Computed values

In<sub>3</sub>Mg<sub>2</sub>Ni<sub>4</sub> (R-3m) by r²SCAN => magnetization M 0.00 Bohr magnetons per atom
AgI<sub>2</sub>Tl (I4/mcm) by PBE => magnetization M 0.00 Bohr magnetons per atom
CuRbTe (P6<sub>3</sub>/mmc) by r²SCAN => magnetization M 0.00 Bohr magnetons per atom
AlLiMn<sub>2</sub>Te<sub>4</sub> (I-42m) by r2SCAN+rVV10 => magnetization M 0.00 Bohr magnetons per atom
GeLiMnPt (F-43m) by r²SCAN => magnetization M 1.01 Bohr magnetons per atom
nickel(II) selenide (R3m) by PBE => magnetization M 0.00 Bohr magnetons per atom
BrFN<sub>2</sub>Sr<sub>4</sub> (R-3m) by r²SCAN => magnetization M 0.00 Bohr magnetons per atom
U3As4 (R-3m) by PBE => magnetization M 0.00 Bohr magnetons per atom [lab value: U3As4 (I-43d): net moment = 0.793 μB/atom (at 4 K, from the magnetisation, on a single crystal)]
NaO<sub>3</sub>Os (Cmcm) by r²SCAN => magnetization M 0.00 Bohr magnetons per atom
LuOs2B3 (Cmcm) by r²SCAN => magnetization M 0.00 Bohr magnetons per atom
sodium metathioantimonite (Fdd2) by r2SCAN+rVV10 => magnetization M 0.00 Bohr magnetons per atom
HgSe<sub>4</sub>SiTl<sub>2</sub> (I-42m) by r2SCAN+rVV10 => magnetization M 0.00 Bohr magnetons per atom
tripotassium hexafluorocobaltate (P2<sub>1</sub>/c) by r2SCAN+U (remark: the magnetic order is undecided) => magnetization M 0.00 Bohr magnetons per atom
LiMnTe2 (P3121) by r²SCAN => magnetization M 1.00 Bohr magnetons per atom
O<sub>11</sub>S<sub>3</sub>Sc<sub>2</sub> (P-1) by r²SCAN => magnetization M 0.00 Bohr magnetons per atom
Co<sub>2</sub>LiNaO<sub>4</sub> (P6<sub>3</sub>/mmc) by r2SCAN+rVV10 => magnetization M 0.00 Bohr magnetons per atom
silicon dioxide (F-43m) by PBE => magnetization M 0.00 Bohr magnetons per atom
Al<sub>2</sub>B<sub>2</sub>CaO<sub>7</sub> (R-3c) by r²SCAN => magnetization M 0.00 Bohr magnetons per atom
BaMn2As2 (I4/mmm) by r2SCAN+rVV10 => magnetization M 0.00 Bohr magnetons per atom
Mn<sub>3</sub>O<sub>6</sub>Tl (C2/m) by r2SCAN+U => magnetization M 0.00 Bohr magnetons per atom
CNiTh (P4<sub>2</sub>/mmc) by r²SCAN => magnetization M 0.00 Bohr magnetons per atom
B<sub>3</sub>FO<sub>4</sub> (P2<sub>1</sub>/c) by r²SCAN => magnetization M 0.00 Bohr magnetons per atom
FeNi (I4<sub>1</sub>/amd) by r²SCAN => magnetization M 1.84 Bohr magnetons per atom [lab value: FeNi (alloy, Fm-3m): saturation moment per atom = 1.64 μB (magnetic induction)]
Ga<sub>4</sub>Hf<sub>5</sub>Pb (P4/m) by r²SCAN => magnetization M 0.00 Bohr magnetons per atom
O<sub>8</sub>SrTc<sub>2</sub> (I4/m) by PBE => magnetization M 0.00 Bohr magnetons per atom
ClGeN (Pmn2<sub>1</sub>) by r2SCAN+D4 => magnetization M 0.00 Bohr magnetons per atom
Cu<sub>4</sub>FeLiO<sub>8</sub> (R3m) by r²SCAN (remark: the magnetic order is undecided) => magnetization M 0.21 Bohr magnetons per atom
CeCo2Ni3 (Cmmm, No. 65) by r²SCAN => magnetization M 0.53 Bohr magnetons per atom
barium zinc tungstate (R-3m) by PBEsol => magnetization M 0.00 Bohr magnetons per atom
NaS<sub>4</sub>TeTi<sub>3</sub> (P2<sub>1</sub>/m) by r²SCAN => magnetization M 0.11 Bohr magnetons per atom
HfS<sub>2</sub>SeSn (Pnma) by r2SCAN+rVV10 => magnetization M 0.00 Bohr magnetons per atom
CuCrP2Se6 (R3) by PBE => magnetization M 0.30 Bohr magnetons per atom